Simulation summary

* ordered Cd₀.₅Hg₀.₅S (space group I4̄2d, tetragonal), +1.5% biaxial strain in the (100) plane, other dimensions held: RS-DDH calculated direct gap E_g,dir 1.053 eV
* Al₃GaPSb₃ (space group Cm, monoclinic): HSE06 calculated direct gap E_g,dir 1.117 eV, harmonic average of the effective mass of holes over crystal directions 0.202 mₑ
* InGa3Al2P6 (space group Pmm2): TASK calculated direct gap E_g,dir 2.283 eV
* HgBr₂ (space group P3m1, trigonal): rVV10 calculated direct gap E_g,dir 1.233 eV; vs observed: HgBr2 (Cmc21): band gap 3.3 eV
* La₂MgSiO₆ (space group I4/m, tetragonal), +1.2% biaxial strain in the (001) plane: HSE06 calculated direct gap E_g,dir 5.186 eV, E_strain 3.232 meV/atom, average in-plane stress (σ_xx + σ_yy)/2 (tensile > 0) 4.117 GPa
* PbBrI (space group P2₁/m, monoclinic), +2% biaxial strain in the (100) plane, other dimensions held: HSE06 calculated direct gap E_g,dir 3.227 eV
* In2Al4P3As3 (space group P3m1): HSE06 calculated direct gap E_g,dir 2.283 eV
* NaBrF₂ (space group P6₃/mmc, hexagonal), at 12 GPa: GW (G0W0@r2SCAN) calculated direct gap E_g,dir 4.555 eV
* rocksalt MgSe: WC calculated direct gap E_g,dir 2.501 eV; vs observed: MgSe (zincblende, F-43m): band gap 4.0 eV
* InAlN2 (space group R-3m), at 10 GPa: HSE06 calculated direct gap E_g,dir 3.900 eV; vs observed: Al0.5In0.5N (alloy, wurtzite, P63mc): optical gap 2.56 eV (film, sputtered on sapphire, degenerate n-type 10^20-10^21 cm-3, Burstein-Moss shifted)
* In2GaAlP4 (space group Pmm2), on the lattice of In2GaAlAs4: r²SCAN calculated direct gap E_g,dir 1.034 eV
* Mo3SSe4Te (space group Cm), -1.2% biaxial strain in the (100) plane: HSE06+D3(BJ) calculated direct gap E_g,dir 1.885 eV
* KNbO3 (space group P4mm), -2% uniaxial strain along [001]: r²SCAN calculated direct gap E_g,dir 2.836 eV
* TiZrGe₂O₈ (space group C222, orthorhombic): r2SCAN+D3(BJ)-ATM calculated direct gap E_g,dir 3.201 eV
* TaYO₄ (space group P2/c, monoclinic), on the lattice of LaTaO4: r2SCAN+rVV10 calculated direct gap E_g,dir 4.725 eV; vs observed: unstrained TaYO4 (C2/c): band gap 5.0 eV (transmittance)
* GaIn₃P₃As (space group Cm, monoclinic), -1.2% biaxial strain in the (001) plane: r2SCAN+D4 calculated direct gap E_g,dir 0.769 eV
* Ga₂In₂PAs₃ (space group P3m1, trigonal), +1.2% uniaxial strain along [0001]: HSE06 calculated direct gap E_g,dir 0.487 eV
* N (space group P63/mmc): HSE06+D3 calculated direct gap E_g,dir 9.334 eV; vs observed: N2 (Pa-3): optical gap 8.5 eV (film, 6 K, VUV absorption)
* BaSiSe₃ (space group C2/m, monoclinic): r2SCAN+D4 calculated direct gap E_g,dir 2.686 eV
* BiCa₂Br (space group R3̄m, rhombohedral), +2% uniaxial strain along [0001], other dimensions held: MN15 calculated direct gap E_g,dir 1.766 eV
* ordered Mg₀.₅Zn₀.₅O (space group P4/mmm, tetragonal), -1% uniaxial strain along [110]: HSE06 calculated direct gap E_g,dir 4.689 eV; vs observed: Mg0.5Zn0.5O (alloy, P63mc): band gap 4.5 eV (film)
* ordered AlP₀.₆As₀.₄ (space group Cm, monoclinic): HSE06 calculated direct gap E_g,dir 2.439 eV, harmonic average of the effective mass of holes over crystal directions 0.341 mₑ
* Sn₂Pb₃S₄Se (space group R3m, rhombohedral): optB88-vdW (remark: doubtful: the gap is so narrow that the bands may be crossed or inverted) calculated direct gap E_g,dir 0.100 eV
* Ca3As2 (space group P-3m1): HSE06 calculated direct gap E_g,dir 1.856 eV